Computed values

O2 Si1 (P4_2/n, tetragonal) by DFT-HSE06 -> computed smallest direct gap 7.52 eV; vs experimental value: O2 Si1 (P42/mnm): optical gap = 8.75 eV (single crystal, 290 K, optical absorption threshold)